DFT results

Mn2Au [I4/mmm] by PBEsol (remark: not the ground state; without LO-TO splitting) → top zone-centre optical mode 272 cm^-1
AuSeSnTe [No. 160] by PBE (remark: without LO-TO splitting) → top zone-centre optical mode 133 cm^-1
Y2Pd2BiSb [R3m] by PET-OMat-S (machine-learned potential) (remark: without LO-TO splitting) → top zone-centre optical mode 174 cm^-1
As3GaIn2 [No. 119], -0.8% biaxial strain in the (001) plane by PET-OMat-S (machine-learned potential) (remark: without LO-TO splitting) → top zone-centre optical mode 232 cm^-1
zirconium titanate [No. 119], -1% biaxial strain in the (001) plane by PBE (remark: without LO-TO splitting) → top zone-centre optical mode 662 cm^-1; vs experimental value: unstrained ZrTiO4 (alloy, Pbcn): highest zone-centre phonon = 799 cm⁻¹ (Raman spectroscopy)
trigonal barium disilicide by MACE-MPA-0 (machine-learned potential) (remark: without LO-TO splitting) → top zone-centre optical mode 346 cm^-1; vs experimental value: BaSi2 (orthorhombic, Pnma): highest zone-centre phonon = 486 cm⁻¹ (film, Raman microscopy)
tellurium-I, -2% uniaxial strain along [11-20] by PBE+D3 (remark: without LO-TO splitting) → top zone-centre optical mode 126 cm^-1; vs experimental value: unstrained Te (P3221): highest zone-centre phonon = 141 cm⁻¹ (Raman at room temperature)
Ge5Si7 [No. 25] by PET-OMAD-S (machine-learned potential) (remark: without LO-TO splitting) → top zone-centre optical mode 476 cm^-1
As2Ga5P2Sb [No. 119] by PET-OMAD-S (machine-learned potential) (remark: without LO-TO splitting) → top zone-centre optical mode 341 cm^-1
scandium tantalate [No. 36] by SevenNet-0 (machine-learned potential) (remark: without LO-TO splitting) → top zone-centre optical mode 925 cm^-1
CuPt-ordered AlAs2Ga, -2.25% uniaxial strain along [0001], other dimensions held by LDA (remark: without LO-TO splitting) → top zone-centre optical mode 379 cm^-1
TaTiW [No. 74] by SevenNet-l3i5 (machine-learned potential) (remark: without LO-TO splitting) → top zone-centre optical mode 299 cm^-1
GeSSe, atomically thin sheet, +2.4% uniaxial strain in its plane, at right angles to a shortest lattice vector, other dimensions held by PBE (remark: without LO-TO splitting) → top zone-centre optical mode 349 cm^-1
Ca6GeO2Sn [No. 123] by SevenNet-l3i5 (machine-learned potential) (remark: without LO-TO splitting) → top zone-centre optical mode 304 cm^-1
Al2AsGaN2 [No. 44] by PBE (remark: without LO-TO splitting) → top zone-centre optical mode 642 cm^-1
AsCuILu [No. 156] by PET-OMat-S+D3(BJ) (machine-learned potential) (remark: without LO-TO splitting) → top zone-centre optical mode 258 cm^-1
GaS [R-3m] by PET-MAD-S 1.6+D3(BJ) (machine-learned potential) (remark: without LO-TO splitting) → top zone-centre optical mode 361 cm^-1; vs experimental value: GaS (3R rhombohedral R-3m): highest zone-centre phonon = 362 cm⁻¹ (film, Raman)
AgZr3 [No. 221], -1.5% biaxial strain in the (001) plane, other dimensions held by r2SCAN (remark: without LO-TO splitting) → top zone-centre optical mode 200 cm^-1
Ge7Si [No. 156], -1.5% uniaxial strain along [0001] by Tersoff (force field) (remark: without LO-TO splitting) → top zone-centre optical mode 434 cm^-1
CuO [P42/mmc], -1% uniaxial strain along [110] by PET-MAD-S 1.6 (machine-learned potential) (remark: without LO-TO splitting) → top zone-centre optical mode 544 cm^-1; vs experimental value: unstrained CuO (monoclinic tenorite, C2/c): highest zone-centre phonon = 633.5 cm⁻¹ (powder, in situ Raman)
Hg4SeTe3 [No. 215] by PBE (remark: without LO-TO splitting) → top zone-centre optical mode 136 cm^-1
Mo2Ni [No. 164] by MACE-MPA-0 (machine-learned potential) (remark: without LO-TO splitting) → top zone-centre optical mode 152 cm^-1
FeNi2Pt [No. 166] by EAM (force field) (remark: without LO-TO splitting) → top zone-centre optical mode 291 cm^-1
Ru7Co [Pmmm] by PET-OMat-S (machine-learned potential) (remark: without LO-TO splitting) → top zone-centre optical mode 219 cm^-1